Computed values

LiNb3O8 (P21/c) was studied in LDA, where its length of lattice vector a equals 7.380 angstrom, its b-axis lattice constant equals 4.968 angstrom, its cell parameter along the c axis equals 15.104 angstrom and its lattice parameter β equals 107.55 degrees. In experiments on it, a = 7.459, b = 5.034, c = 15.27 Å (crystal structure determination, on the paper's own axes).
InBiBa<sub>2</sub>Se<sub>5</sub> (Cmc2<sub>1</sub>, no. 36) was studied in GGA-PBEsol, where its length of lattice vector a equals 4.301 angstrom, its b-axis lattice constant equals 18.996 angstrom and its cell parameter along the c axis equals 13.063 angstrom. In experiments on InBiBa2Se5 (Cmc21), a = 4.328, b = 19.117, c = 13.181 Å (293 K, diffraction, on the paper's own axes).
layered perovskite Nb<sub>2</sub>Sr<sub>2</sub>O<sub>7</sub> (Cmc2<sub>1</sub>, no. 36) was studied in HSEsol, where its length of lattice vector a equals 3.924 angstrom, its b-axis lattice constant equals 26.767 angstrom and its cell parameter along the c axis equals 5.657 angstrom. When Nb2Sr2O7 (Cmc21) is measured, a = 3.933, b = 26.726, c = 5.683 Å (diffraction, on the paper's own axes).
marcasite-type OsP<sub>2</sub> was studied in SCAN, where its length of lattice vector a equals 5.069 angstrom, its b-axis lattice constant equals 5.880 angstrom and its cell parameter along the c axis equals 2.929 angstrom. Measurements on it find a = 5.084, b = 5.874, c = 2.904 Å (single crystal, 120 K, single-crystal X-ray diffraction, on the paper's own axes).